| Compound | Symmetry | Method | Result | expt. |
|---|---|---|---|---|
| NbAgCs2Te4 | Fddd | HSE06 hybrid DFT | theoretical Eg^dir 2.08 eV; theoretical Eg^SOC 1.81 eV | - |
| Co3Pa3Sb4 | I-43d | r²SCAN+rVV10 | theoretical Eg^dir 0.75 eV | - |
| ZrPtSe4 | P-3m1 | HSE06 hybrid DFT | theoretical Eg^dir 1.26 eV | - |
| Sr2AgPBr2 | R-3m | HSE06 hybrid DFT | theoretical Eg^dir 1.41 eV | - |
| SbBO4 | I-4 | HSE06 hybrid DFT | theoretical Eg^dir 5.19 eV; density ρ 4.04 g/cm³; decomposition energy (negative if stable) 109 meV per atom | - |
| InGa2Se3 | C2/m | HSE06 hybrid DFT | theoretical Eg^dir 1.38 eV | - |
| HgSrO2 | R-3m | HSE06 hybrid DFT | theoretical Eg^dir 4.26 eV; theoretical Eg^SOC 3.97 eV; density ρ 6.52 g/cm³; decomposition energy (negative if stable) -193 meV per atom | - |
| AlGaLi2Si2 | P-4m2 | HSE06 hybrid DFT | theoretical Eg^dir 0.62 eV; density ρ 2.71 g/cm³; decomposition energy (negative if stable) 8 meV per atom | - |
| BeCN2 | R3m | HSE06 hybrid DFT | theoretical Eg^dir 2.69 eV | - |
| MnLiF3 | R3c | r²SCAN+U | theoretical Eg^dir 4.55 eV | - |
| Ta2SnO6 | P-31m | HSE06 hybrid DFT | theoretical Eg^dir 3.24 eV | - |
| Mn2ThBa2As4 | C2/m | HSE06 hybrid DFT | theoretical Eg^dir 1.01 eV | - |
| CdN2H6Br2 | C2/m | HSE06 hybrid DFT | theoretical Eg^dir 4.57 eV | - |
| ZnHg2MgS4 | I-42m | HSE06 hybrid DFT | theoretical Eg^dir 1.82 eV | - |
| PaBiO4 | R-3m | HSE06 hybrid DFT | theoretical Eg^dir 4.32 eV | - |
| Si2H2BrCl | Pm | optB86b-vdW | theoretical Eg^dir 2.31 eV | - |
| wurtzite MgTe | - | HSE06 hybrid DFT | theoretical Eg^dir 3.38 eV; theoretical Eg^SOC 3.09 eV | band gap = 3.49 eV (β, wurtzite, direct) |
| ScBi2LuO6 | R3 | HSE06 hybrid DFT | theoretical Eg^dir 4.35 eV | - |
| LiNpO4 | R-3m | HSE06 hybrid DFT | theoretical Eg^dir 2.85 eV | - |
| antifluorite Rb2O | - | HSE06 hybrid DFT | theoretical Eg^dir 3.36 eV | - |
| ZnIr3Ta2Sb3 | Imm2 | HSE06 hybrid DFT | theoretical Eg^dir 0.68 eV; density ρ 12.93 g/cm³; decomposition energy (negative if stable) -36 meV per atom | - |
| NbTl2KTe4 | I-42m | HSE06 hybrid DFT | theoretical Eg^dir 1.85 eV | - |
| SnCdBi2O6 | R3 | HSE06 hybrid DFT | theoretical Eg^dir 4.40 eV; density ρ 8.38 g/cm³; decomposition energy (negative if stable) 48 meV per atom | - |
| cotunnite-type SrCl2 | Pnma | r²SCAN+rVV10 | theoretical Eg^dir 5.87 eV | SrCl2 (Fm-3m): band gap = 7.5 eV (Cl K and L2) |